Crystal, Symmetry, Case, Theory, Remark, Result, observed
GaAlBN3, "Cmc2_1, No. 36", -, hybrid DFT (HSE06), -, calculated widest gap near the Fermi level 5.034 eV; calculated gap between filled and empty levels 5.034 eV, -
ZnSnSiO5, "Amm2, No. 38", -, DD-RSH-CAM, -, calculated widest gap near the Fermi level 4.960 eV; calculated gap between filled and empty levels 4.960 eV, -
Ba2In2O5, Pmm2, "neutral Ba vacancy, 36-atom cell", HSE12s, "doubtful: the moment doesn't fit the electron count, so bands are partly filled on this k-mesh", calculated widest gap near the Fermi level 1.433 eV; calculated gap between filled and empty levels 0.000 eV; net spin moment of the cell 1.5 μB; largest spin moment on one atom 0.827 μB, "Ba2In2O5 (Ima2): optical gap 2.94 eV (at an unstated temperature, by diffuse reflectance spectroscopy, on a polycrystal)"
hexagonal InGaO3, P63/mmc, "Se substituting for O (4-fold site), 1 in 18", hybrid DFT (HSE06), -, calculated widest gap near the Fermi level 2.245 eV; calculated gap between filled and empty levels 2.245 eV, "undoped InGaO3 (β-Ga2O3 type, C2/m): band gap 3.3 eV (approximate)"